When hexagonal silicon carbide (SiC) (space group P-6m2) (-3% axial strain in the [0001] direction) is calculated with HSE12, the theoretical energy band gap is 2.7 eV. In the lab, unstrained SiC (4H, P63mc) shows a band gap of 3.26 eV (300 K). We ran hybrid DFT (HSE06) on tetragonal AuO2Rb5Te (space group P4/mmm) and found that its theoretical energy band gap is 2.4 eV. We ran hybrid DFT (HSE06) on orthorhombic Al2NiSc (space group Cmcm) and found that its theoretical energy band gap is 0.0 eV. We ran DFT (PBEsol) on monoclinic HZO (HfZrO4) (space group C2/m) (fixed HfTiO4 cell) and found that its theoretical energy band gap is 4.2 eV. We ran hybrid DFT (HSE06) on orthorhombic EuFMnSb (space group Pmmn) and found that its theoretical energy band gap is 1.2 eV. We ran v2-sregTM on trigonal potassium hexafluorostannate (K2SnF6) (space group P-31m) and found that its theoretical energy band gap is 5.8 eV. We ran DFT (PBEsol) on tetragonal AlCCo2Fe (space group P4/mmm) (-1% (100) biaxial strain) and found that its theoretical energy band gap is 0.0 eV. When monoclinic cesium hydrosulfide (CsHS) (space group P2_1/m) is calculated with evGW0@r2SCAN, the theoretical energy band gap is 5.9 eV. We ran hybrid DFT (HSE06) on monoclinic AlGa3P3Sb (space group Pm) (fixed Ga3AlSbAs3 cell) and found that its theoretical energy band gap is 0.8 eV. We ran M06-SX on PbS (space group P21/m) (at 1.5 GPa) and found that its theoretical energy band gap is 1.2 eV. Experiment gives PbS (Fm-3m) at ambient pressure a band gap of 0.4 eV (bulk). When orthorhombic copper indium telluride (CuInTe2) (space group Pmn2_1) is calculated with DFT (r2SCAN), the theoretical energy band gap is 0.0 eV. In experiments on CuInTe2 (I-42d), the band gap is 0.95 eV. When Ti4CAs2N (space group P-3m1) is calculated with hybrid DFT (HSE06), the theoretical energy band gap is 0.0 eV. When hexagonal Al3As2P (space group P6_3mc) is calculated with hybrid DFT (HSE06), the theoretical energy band gap is 2.4 eV. We ran DFT (LDA) on KB3S5 (space group P1) (+2.4% uniaxial strain along [010], other dimensions held) and found that its theoretical energy band gap is 2.5 eV. When orthorhombic CoNi2Ta (space group Fmmm) is calculated with HSE12s, the theoretical energy band gap is 0.0 eV. When Cs3VO4 (space group Imm2) (on the lattice of Tl3VO4) is calculated with hybrid DFT (HSE06), the theoretical energy band gap is 5.5 eV. When K2PtSe2 (space group Immm) is calculated with hybrid DFT (HSE06), the theoretical energy band gap is 2.0 eV. We ran DD-RSH-CAM on h-boron nitride (space group P6_3/mmc) and found that its theoretical energy band gap is 6.6 eV. Experimentally, BN (P63/mmc) has a band gap of 6.4 eV (hexagonal, approximate). When trigonal OTi6 (space group P-31m) (-2% axial strain in the [11-20] direction) is calculated with hybrid DFT (HSE06), the theoretical energy band gap is 0.0 eV. When tetragonal FGdTe (space group P4/nmm) is calculated with PBEsol+U (remark: doubtful: the gap is so narrow that the bands may be crossed or inverted), the theoretical energy band gap is 0.1 eV. We ran optB88-vdW on tetragonal Fe3GaNi4 (space group P4/mmm) and found that its theoretical energy band gap is 0.0 eV. We ran B1WC on Ca2MnN2 (space group C2/m) and found that its theoretical energy band gap is 1.1 eV. We ran rVV10 on rhombohedral C2Ca2La (space group R-3m) and found that its theoretical energy band gap is 0.0 eV. We ran hybrid DFT (HSE06) on ZrWO4 (space group Pc) (remark: doubtful) and found that its theoretical energy band gap is 0.3 eV. We ran DFT (PBEsol) on monoclinic AlB2GaP4 (space group Pm) (-1.6% (100) biaxial strain) (remark: doubtful: the gap is so narrow that the bands may be crossed or inverted) and found that its theoretical energy band gap is 0.1 eV. When InGa2BAs4 (space group R3m) (-2.4% biaxial strain in the (0001) plane) is calculated with HISS (remark: doubtful), the theoretical energy band gap is 0.5 eV. When tetragonal AlAs3Ga2 (space group I-4m2) (pressurized to 0.5 GPa) is calculated with DFT (PBEsol), the theoretical energy band gap is 0.9 eV. When cubic IrMoNbTi (space group F-43m) is calculated with DFT (r2SCAN), the theoretical energy band gap is 0.0 eV. When rhombohedral Na2O6SnTe (space group R3) (+1% axial strain in the [0001] direction) is calculated with DD-RSH-CAM, the theoretical energy band gap is 6.6 eV. We ran optB86b-vdW on monoclinic CaO4Rb2Th (space group P2/m) (+3.6% (010) biaxial strain) and found that its theoretical energy band gap is 3.0 eV. When rhombohedral MgSSeSr (space group R3m) is calculated with GLLB-SC, the theoretical energy band gap is 4.7 eV. When Zn2As2O7 (space group C2/m) is calculated with evGW0@r2SCAN, the theoretical energy band gap is 5.1 eV.